First-principles data

As measured, unstrained PdGe (Pnma) has a volume of 15.75 Å³/atom (diffraction).
Q: What does DFT-r2SCAN give for MnP-type PdGe (Pnma) (-1.2% biaxial strain in the (001) plane)?
A: The volume per atom is 16.0 Å³ per atom.

Q: What does DFT-r2SCAN give for PtAu (R-3m, no. 166)?
A: The volume per atom is 16.3 Å³ per atom.

Task: estimate the DFT-HSE06 result for Ba2CoLiN (P4/mmm, no. 123).
Answer: volume per atom 24.0 Å³ per atom

When TiIr (phase not stated) is measured, the band gap is 0 eV (a metal, no gap).
Q: What does vdW-DF3-opt2 give for TiIr (Pmma, no. 51)?
A: The calculated band gap is 0.00 eV.

Task: estimate the DFT-PBEsol result for MnFe2Pd2Ni7 (Pmm2, no. 25).
Answer: near-Fermi-level density of states (DOS, window half-width ≈ 0.4 eV) 0.860 states/eV per atom, electron spin polarization in an energy window around EF -39.24 % and largest single-site spin moment (m_max) 3.338 μB

Q: What does DFT-r2SCAN give for LuPt2Al2 (P4/nmm, no. 129) (+2% [110] uniaxial strain, lateral dimensions fixed)?
A: The mean NN distance is 2.602 Å, the d_min(Al–first shell) is 2.434 Å and the maximum distance from Al to its first-shell neighbors is 2.542 Å.

Task: estimate the DFT-PBEsol result for HfPdAg (I4mm, no. 107) (-1% uniaxial deformation along [110]).
Answer: volume per atom 17.0 Å³ per atom

Q: What does evGW0@r2SCAN give for Na2MgZnF6 (R3, no. 146)?
A: The calculated band gap is 10.31 eV.

Q: What does r2SCAN+rVV10 give for Nb4S6TeSe (Pm, no. 6) (remark: doubtful: it includes the strain energy of another functional's geometry)?
A: The ΔHf is -1.10 eV per atom.

Task: estimate the DFT-r2SCAN result for Fe3As (Pm-3n, no. 223).
Answer: ΔHf -0.03 eV per atom

Q: What does optB88-vdW give for Sr12Ag2MgIn (Cmmm)?
A: The near-Fermi-level density of states (DOS, window half-width ≈ 0.4 eV) is 0.905 states/eV per atom.

Task: estimate the DFT-r2SCAN result for Na2InBO4 (I-4) (remark: doubtful).
Answer: reciprocal of the direction-averaged inverse hole effective mass 3.049 m_0

Task: estimate the DFT-PBEsol result for Ir3Pt2Al5 (P4/mmm) (-1% biaxial strain in the (001) plane).
Answer: volume per atom 13.7 Å³ per atom

In experiments on WS2 (single layer, P63/mmc), the hole mass is 0.4 m_e (monolayer, film, 110 K, ARPES).
Task: estimate the DFT (LDA) result for WS2 (P-6m2, no. 187).
Answer: reciprocal of the direction-averaged inverse hole effective mass 0.911 m_0

Q: What does DFT (LDA) give for C5FeO5 (C2/c, no. 15) (+1% isotropic strain within the (001) plane)?
A: The electron band mass is 4.98 m_0.

Task: estimate the r2SCAN+D3(BJ) result for AgS2TaO7 (Cmcm, no. 63) (ε_biax = +1.6% in the (100) plane, all other strains zero).
Answer: calculated smallest valence-to-conduction band gap at the same k-point 2.607 eV